Simulation summary

When cinnabar-type mercuric selenide is calculated with vdW-DF3-opt1, the ΔH_f is -0.16 eV atom⁻¹. In experiments on HgSe (sphalerite, F-43m), the formation enthalpy is -0.30789 eV/atom (298 K). When Cu4PtCoMg2 (space group I4/mmm) is calculated with MS2 (remark: not the ground state; doubtful: it includes the strain energy of another functional's geometry), the ΔH_f is -0.17 eV atom⁻¹. We ran PBEsol+D3 on SrBaSeTe (space group R3m) and found that its ΔH_f is -1.89 eV atom⁻¹. We ran PET-OMat-S (machine-learned potential) on Zr4CN3 (space group I4/mmm) and found that its ΔH_f is -1.63 eV atom⁻¹. When BaTiP2O8 (space group P-3m1) is calculated with MACE-MPA-0 (machine-learned potential), the ΔH_f is -2.89 eV atom⁻¹. When CsBeAs (space group P63/mmc) is calculated with PET-MAD-S 1.6 (machine-learned potential), the ΔH_f is -0.47 eV atom⁻¹. When OsMn4Ta (space group F-43m) is calculated with PET-OMat-S (machine-learned potential), the ΔH_f is -0.18 eV atom⁻¹. When BiSb3Se2Te4 (space group R3m) is calculated with HSE06+D3(BJ) (remark: doubtful: it includes the strain energy of another functional's geometry), the ΔH_f is -0.21 eV atom⁻¹. When Ag3TiSe4 (space group P-43m) is calculated with DFT-HSE06 (remark: doubtful: it includes the strain energy of another functional's geometry), the ΔH_f is -0.54 eV atom⁻¹. We ran DFT-PBEsol on hafnium germanate (HfGeO4) (space group P2_12_12) and found that its ΔH_f is -2.55 eV atom⁻¹. We ran DFT-PBEsol on SnNi2Pd (space group P4/mmm) and found that its ΔH_f is -0.30 eV atom⁻¹. We ran PET-OMat-S (machine-learned potential) on CuCeGe (space group P6_3/mmc) and found that its ΔH_f is -0.58 eV atom⁻¹. We ran MACE-MPA-0 (machine-learned potential) on AlB6N4P3 (space group R3m) and found that its ΔH_f is -0.44 eV atom⁻¹. We ran DFT-r2SCAN on PbSrBa2Te2S2 (space group P2/m) and found that its ΔH_f is -1.76 eV atom⁻¹. When AlCu2Ta (space group P4/mmm) is calculated with DFT (LDA), the ΔH_f is -0.04 eV atom⁻¹. When Al2GaInP4 (space group Amm2) is calculated with DFT (LDA), the ΔH_f is -0.44 eV atom⁻¹. When ZnMgSe2 (space group P-4m2) is calculated with DFT-PBEsol, the ΔH_f is -0.92 eV atom⁻¹. When CsRbLi2Hg2S4 (space group Cmm2) is calculated with AM05, the ΔH_f is -1.05 eV atom⁻¹. When Al2TeSeAt2 (space group P-1) is calculated with rVV10, the ΔH_f is -0.62 eV atom⁻¹. We ran DFT-HSE06 on LuNbSe4 (space group C2/c) and found that its ΔH_f is -1.19 eV atom⁻¹. We ran DFT-r2SCAN on Pb3GaIn2Zn2Sr2 (space group C2) and found that its ΔH_f is -0.31 eV atom⁻¹. We ran DFT-PBEsol on CuMo (space group Pmmn) and found that its ΔH_f is 0.24 eV atom⁻¹. When Co2MnSn (space group Fm-3m) is calculated with rMS-RPBEl, the ΔH_f is -0.24 eV atom⁻¹. Measurements on Co2MnSn (Fm-3m) find a formation enthalpy of -62.5 kJ/mol (give or take 0.029, at 298 K, by direct synthesis calorimetry). When CrMn2Pt (space group P4/mmm) is calculated with DFT-PBEsol (remark: doubtful), the ΔH_f is -0.16 eV atom⁻¹.